O3-NaTiS2 (space group R-3m)
functional: PBE
volume per atom: 18 Å³/atom
experiment: volume 17.87 Å³/atom (diffraction)

orthorhombic CsSnAs (space group Pmn21)
functional: r2SCAN
volume per atom: 37 Å³/atom

h-BN
functional: r2SCAN+rVV10
magnetic moment: 0.0 μ_B/atom

trigonal ThZr(CN2)N2 (space group P3m1)
functional: r2SCAN
volume per atom: 15 Å³/atom

orthorhombic Sr3Al2Ge2 (space group Immm)
functional: r2SCAN
magnetic moment: 0.0 μ_B/atom

orthorhombic CsBC5 (space group Amm2)
functional: r2SCAN
ΔHf: -0.2 eV/atom

hexagonal SrPt3Tl2 (space group P6/mmm)
functional: r2SCAN
ρ: 13.78 g cm⁻³
cohesive energy Ec: 4.26 eV/atom
DOS at EF: 0.268 per eV per atom

rhombohedral LaHI2 (space group R3m)
functional: r2SCAN+rVV10
magnetic moment: 0.0 μ_B/atom